orthorhombic Co₂IrNiSi₄ (Pmmm); PBEsol; volume: 11.3 Å³ per atom
triclinic F₆MnPb (P1̄), on the lattice of MnSnF6; PBEsol (remark: doubtful); electron effective mass: 1.53 electron masses
rhombohedral YOBr (yttrium oxide bromide) (R3̄m), on the lattice of YOCl; r2SCAN+rVV10; calculated band gap: 4.09 eV
Hg3Bi2S2Cl8 (C2/m); r2SCAN+D4; formation energy: -0.92 eV per atom
CdLi5 (P-62m); PBEsol; volume: 18.3 Å³ per atom
CO2 (Pnma), at 2 GPa; HSE06+D3; lowest optical phonon at the zone centre (negative if imaginary): 55.11 cm⁻¹
rhombohedral F (elemental fluorine) (R3̄m), at 4 GPa; vdW-DF2; volume: 11.6 Å³ per atom
BaCu2O2 (I41/amd), +1% biaxial strain in the (001) plane; CHGNet 0.3.0 (machine-learned potential); volume: 17.1 Å³ per atom; vs measured: unstrained BaCu2O2 (I41/amd): volume = 16.48 Å³/atom (diffraction)